Computed values

L12 ZrPt3 by PET-OMAD-S (machine-learned potential) -> atomic volume 15.9 Å³ per atom; vs measured: volume = 15.88 Å³/atom (diffraction)
GdCdGa (P6_3/mmc) by r2SCAN meta-GGA -> density of electronic states g(E) within roughly 0.2 eV on either side of the Fermi level 0.397 states/eV per atom, spin polarization near the Fermi level -8.64 %, largest on-site spin moment 6.949 μB
Pb2MnMoO6 (I4/m) by DFT (PBEsol) (remark: doubtful) -> spin polarization near the Fermi level -67.90 %, largest on-site spin moment 3.413 μB
Bi4O3Te3 (R3m) by HSE06 hybrid DFT -> theoretical E_g^dir 1.153 eV
CdGaBiTe (R3m) by r2SCAN+D3(BJ) -> theoretical bandgap energy 0.00 eV
LaHf (Pm-3m) by HSE06 hybrid DFT -> theoretical bandgap energy 0.00 eV
Mg2Sn5S5Se2 (R3m) by PET-OMAD-S (machine-learned potential) -> single-crystal elastic constant C44 45.32 GPa, polycrystalline Poisson's ratio ν (Hill average) 0.295, aggregate compressional wave velocity V_P 4.395 km s⁻¹, shear sound speed (polycrystalline) 2.370 km s⁻¹, elastic Debye temperature θ_D 278.5 K
Fe4Ir2GaSn (P-4m2) by DFT (PBEsol) -> bulk modulus K 210 GPa
SrAlGe (P-6m2) by PET-OMAD-S (machine-learned potential) -> atomic volume 24.7 Å³ per atom
Pd2BiTe (P-6m2) by BLYP -> formation energy per atom -0.28 eV per atom
MoCoSi (Pnma) by r2SCAN meta-GGA -> atomic volume 12.4 Å³ per atom
CdInAsTe (R3m) by SevenNet-0+D3(BJ) (machine-learned potential) -> bulk modulus K 42 GPa
CuPdTi2 (Pm) by EAM (force field) (remark: without LO-TO splitting) -> highest optical phonon frequency at Γ 272 1/cm
NbMoB2 (Amm2) by MS2 (remark: doubtful: it includes the strain energy of another functional's geometry) -> formation energy per atom -0.63 eV per atom
RbMnTe2 (I-4m2) by DFT (PBEsol) -> net magnetic moment μ 1.00 Bohr magnetons per atom
BiOF (R-3m), lattice fixed to that of HoOF by DFT (PBEsol) -> G_VRH 39.53 GPa, aggregate Young's modulus Y (VRH) 112.3 GPa, single-crystal elastic constant C11 290.5 GPa, single-crystal elastic constant C12 210.0 GPa, single-crystal elastic constant C13 206.8 GPa